Calculated properties

Calculations on rock-salt sodium hydride with PBE+D3(BJ) yield a calculated VBM–CBM gap of 3.9 eV.

With LDA, we obtain for Li6CdCl8 (Fm-3m) a calculated VBM–CBM gap of 4.0 eV.

Calculations on sodium metaniobate (NaNbO3) (Amm2) with PBEsol yield a calculated VBM–CBM gap of 2.0 eV. In experiments on NaNbO3 (Pbcm), the optical gap is 3.5 eV (at an unstated temperature, by electron energy-loss spectroscopy, on a polycrystal).

Calculations on Zn2SiGeP4 (Pc) (+1.2% biaxial strain parallel to (010)) with HSE06@PBE yield a calculated VBM–CBM gap of 1.8 eV.

Calculations on Ru4GeSi3 (R3) with r2SCAN+rVV10 yield a calculated VBM–CBM gap of 0.2 eV.

Calculations on In6AlAs7 (Cm) (-0.8% uniaxial strain along [100]) with r²SCAN yield a calculated VBM–CBM gap of 0.4 eV.

With HSE06@PBE, we obtain for tin(IV) oxide (SnO2) (P3_221) a calculated VBM–CBM gap of 3.4 eV. In the lab, SnO2 (rutile, P42/mnm) shows a band gap of 3.8 eV (powder, UV-vis-NIR diffuse reflectance).

With LDA, we obtain for a 2D sheet of Pt3TeS2Se3 (both in-plane lattice constants changed by +2%) a calculated VBM–CBM gap of 1.2 eV.